DFT results

formula; space group; case; lab value; method; remark; result
wurtzite AlN (11-20); P63mc, No. 186; 4.7-Å-thick slab; AlN (P63mc): ionisation energy = 9.5 eV (air-exposed epitaxial film, unchanged after sputter and anneal, synchrotron ARUPS); HSE06@PBE; -; E_vac − E_VBM 6.2 eV
Bi2O3; P-421c; -; volume = 16.88 Å³/atom (diffraction); PBEsol; -; volume per atom 17 Å^3/atom
In3PAs2 (11-20); P3m1, No. 156; 6.5-Å-thick slab; -; PBE+D3(BJ); -; electron affinity χ 4.3 eV
phenacite-type Ge3N4; -; substitutional C impurity at the N site (site 2 of 2), substituted fraction x = 1/16; -; PBEsol; -; substitutional energy 2.9 eV
InGaP2; P3m1; neutral Ga-on-In antisite (site 3 of 3), 36-atom cell, from the pure elements; -; PBE; -; formation enthalpy -0.5 eV
CoPtSi4 (11-20); R-3m, No. 166; 3.9-Å-thick slab; -; PBE; -; "mean NN distance 2.302 Å; film thickness measured between the outermost atomic centers 2.027 Å; shortest interatomic distance d_min 2.257 Å"
Bi2Sb2SeTe5; Cm, No. 8; -; -; PBEsol; -; volume per atom 32 Å^3/atom
delta-GaSe; P63mc, No. 186; sheet, 3-layer slab; GaSe (phase not stated): electron affinity = 3.35 eV; PBE0@PBE; -; electron affinity χ 3.4 eV
RuO2; P42/mnm; (001) surface, 20.1 Å film; -; PBE; -; average DOS within approximately ±0.2 eV of the Fermi level 0.516 states/eV per atom
SnGe; R-3m; (0001) surface, 14.1 Å film, hydrogen-capped; -; RPBE; doubtful: it includes the strain energy of another functional's geometry; surface formation energy with respect to the bulk and H2 molecules 0.326 J/m2
TiMo2Si6; C222; (001) surface, 6.5 Å film; -; PBE; -; specific surface energy 2.1 J/m2
HfNi4As2; P42/mnm; -; -; PBE; -; volume per atom 13 Å^3/atom
Ga3As2Sb; I-4m2; (100) surface, 6.3 Å film; -; MS2; doubtful: the step to a band edge, which was taken from another method's bands, may not hold here; calculated band gap Eg 0.2 eV
HfSnO4; I41md, No. 109; substitutional N impurity at the O site (next to 2 Hf and 1 Sn), doped with 12.5% nitrogen; -; HSE06@PBE; doubtful; calculated max. energy gap near EF 2.258 eV
MnSe; C2/m, No. 12; substitutional I impurity at the Se site, +2% biaxial strain in the (11-20) plane, 1/18 doping; -; PBEsol; -; substitutional energy 0.8 eV
bcc W (110); -; 4.5-Å-thick slab; -; RPBE; -; average DOS within approximately ±0.2 eV of the Fermi level 0.969 states/eV per atom
HfCoSi (110); F-43m, No. 216; 4.1-Å-thick slab; -; PET-OMat-S (machine-learned potential); -; specific surface energy 1.6 J/m2
HfTiN2 (001); Pmmn, No. 59; 15.8-Å-thick slab; -; LDA; doubtful: it includes the strain energy of another functional's geometry; specific surface energy 3.0 J/m2
Na2Pt; Cmcm, No. 63; substitutional Au impurity at the Pt site, +1.5% biaxial strain in the (10-10) plane, 1/8 doping; -; PBE; -; calculated energy of the lowest unoccupied state relative to the highest occupied state 0.000 eV
TiAl3; -; (100) film, t ≈ 10 Å, outermost Al atoms replaced with Ag; -; PBE; -; E_vac − EF 4.1 eV
ZnSiN2; P3m1; (11-20) surface, 6.1 Å film; -; LDA; -; E_vac − E_VBM 5.6 eV
MoSSe; P-6m2, No. 187; substitutional P impurity at the Se site, substituted fraction x = 1/8; -; LDA; doubtful: it includes the strain energy of another functional's geometry; substitutional energy 1.3 eV
6R-PbI2; R-3m, No. 166; sheet, 3-layer slab; -; LDA; -; electron affinity χ 4.0 eV
Bi3SbTe6; Cm; -; -; LDA; doubtful: the gap is so narrow that the bands may be crossed or inverted; calculated band gap Eg 0.1 eV